Computed values

In experiments on SnO (Cmc21) at ambient pressure, the volume is 19.88 Å³/atom (diffraction). When SnO (Cmc2₁, orthorhombic) (at 1.5 GPa) is calculated with PBE+D3(BJ), the volume is 16.7 Å³/atom.